{"compound": "AgCuIn2", "space_group": "P-6m2", "method": "SOGGA", "theoretical band gap [eV]": 0.00}
{"compound": "WSTe", "system": "sheet, two layers, turned 180°, S over W", "method": "DFT (r2SCAN)", "remark": "doubtful", "work function [eV]": 3.07}
{"compound": "Ba2Mg2BiSbH2", "space_group": "P2_1/m", "system": "2 + 2 superlattice", "method": "SOGGA", "hole mass (harmonic mean over directions) [m_e]": 0.286}
{"compound": "Pt2In3Ga", "space_group": "Pn-3m", "method": "DFT (PBEsol)", "energy of formation [eV per atom]": -0.47}
{"compound": "HfIn3", "space_group": "I4/mmm", "method": "AM05", "density of states within about 0.4 eV of the Fermi level [states/eV per atom]": 0.328}
{"compound": "LiTlBr2Cl2", "space_group": "Cm", "system": "1 + 1 superlattice", "method": "HSEsol", "theoretical band gap [eV]": 2.20}
{"compound": "CoSnPb", "space_group": "P4/mbm", "system": "1 + 1 superlattice", "method": "DFT (r2SCAN)", "density [g/cm³]": 10.97, "mean distance to the nearest neighbour [Å]": 2.719, "lattice constant a [Å]": 6.451, "lattice constant c [Å]": 5.598, "mean distance from Sn to its 15 nearest neighbours [Å]": 3.208, "mean distance from Pb to its 15 nearest neighbours [Å]": 3.230}
{"compound": "AgGa3AsPSe2", "space_group": "Pmm2", "system": "1 + 1 superlattice", "method": "hybrid DFT (HSE06)", "density [g/cm³]": 5.176, "mean distance to the nearest neighbour [Å]": 2.444, "lattice constant a [Å]": 3.949, "lattice constant b [Å]": 3.952, "lattice constant c [Å]": 11.94, "mean distance from As to its 4 nearest neighbours [Å]": 2.439}
{"compound": "LiTaFeSn", "space_group": "F-43m", "method": "DFT (LDA)", "remark": "doubtful: it includes the strain energy of another functional's geometry", "energy of formation [eV per atom]": -0.31}
{"compound": "HfV2P", "space_group": "Cmcm", "method": "DFT (r2SCAN)", "density of states within about 0.4 eV of the Fermi level [states/eV per atom]": 0.511}
{"compound": "AgAuC2O6", "space_group": "R32", "system": "2 + 2 superlattice", "method": "DFT (PBEsol)", "volume [Å³ per atom]": 11.4}
{"compound": "Zn2Sn2Ge2P2BiAs", "space_group": "P1", "system": "2 + 2 superlattice", "method": "DFT (r2SCAN)", "energy of formation [eV per atom]": 0.03}
{"compound": "CoRuCuAl2", "space_group": "P4mm", "system": "1 + 1 superlattice", "method": "r2SCAN+rVV10", "remark": "doubtful: it includes the strain energy of another functional's geometry", "energy of formation [eV per atom]": -0.32}
{"compound": "rock-salt MgSe", "space_group": "Fm-3m", "method": "PET-OMat-S (machine-learned potential)", "energy of formation [eV per atom]": -1.23, "measured": "formation enthalpy -272 kJ/mol, or -1.41 eV/atom (NaCl type (B1), 298 K)"}
{"compound": "Sn2Pb2SSeTe2", "space_group": "R3m", "system": "2 + 2 superlattice", "method": "hybrid DFT (HSE06)", "theoretical band gap [eV]": 0.60}
{"compound": "LaYIr2As2", "space_group": "Pmm2", "system": "2 + 2 superlattice", "method": "MS0", "energy of formation [eV per atom]": -1.02}
{"compound": "CuAgAlFeS4", "space_group": "I-4", "system": "1 + 1 superlattice", "method": "DFT (r2SCAN)", "remark": "not the ground state", "largest spin moment on one atom [μB]": 3.616}
{"compound": "scheelite hafnium germanate", "method": "DFT (PBEsol)", "mean electron mass [electron masses]": 0.73}
{"compound": "tin ditelluride (SnTe2)", "space_group": "P6_3mc", "method": "DFT (PBEsol)", "density of states within about 0.4 eV of the Fermi level [states/eV per atom]": 0.559}
{"compound": "MgNbFeCo", "space_group": "P4/mmm", "system": "2 + 2 superlattice", "method": "HSE03", "volume [Å³ per atom]": 13.2}
{"compound": "Ti2Si", "space_group": "P4/nmm", "method": "DFT (r2SCAN)", "energy of formation [eV per atom]": -0.66}
{"compound": "Hf2CdC", "space_group": "Cmcm", "method": "DFT (PBEsol)", "density of states within about 0.4 eV of the Fermi level [states/eV per atom]": 0.384}
{"compound": "perovskite-type rubidium niobate", "space_group": "Amm2", "method": "hybrid DFT (HSE06)", "volume [Å³ per atom]": 13.8, "measured": "volume 13.63 Å³/atom (300 K, diffraction)"}
{"compound": "Ta2Mo3W3", "space_group": "Pmmn", "system": "2 + 2 superlattice", "method": "EAM (force field)", "volume [Å³ per atom]": 16.2}
{"compound": "FeRuP2", "space_group": "Imm2", "method": "DFT (r2SCAN)", "volume [Å³ per atom]": 12.6}
{"compound": "MnFePtNi3", "space_group": "Pmmm", "system": "1 + 1 superlattice", "method": "OFR2", "remark": "doubtful: it includes the strain energy of another functional's geometry", "energy of formation [eV per atom]": -0.05}
{"compound": "CsBiTe2", "space_group": "R3m", "method": "hybrid DFT (HSE06)", "density [g/cm³]": 6.030, "mean distance to the nearest neighbour [Å]": 3.326, "lattice constant a [Å]": 4.602, "lattice constant c [Å]": 26.90, "mean distance from Bi to its 6 nearest neighbours [Å]": 3.164}
{"compound": "Cd4SeTe3", "space_group": "R3m", "method": "DFT (PBEsol)", "energy of formation [eV per atom]": -0.41}
{"compound": "cubic scandium nitride", "method": "MS-B86bl", "energy of formation [eV per atom]": -1.85, "measured": "formation enthalpy -285 kJ/mol (298 K)"}
{"compound": "SrCaMgGa7", "space_group": "P-4m2", "system": "2 + 2 superlattice", "method": "DFT (LDA)", "density of states within about 0.4 eV of the Fermi level [states/eV per atom]": 0.247}
{"compound": "CsKAu2Cl8", "space_group": "P-1", "system": "2 + 2 superlattice", "method": "hybrid DFT (HSE06)", "mean distance from Cs to its 10 nearest neighbours [Å]": 3.681}
{"compound": "ScTi2Co", "space_group": "P2_1/m", "method": "DFT (r2SCAN)", "volume [Å³ per atom]": 17.1}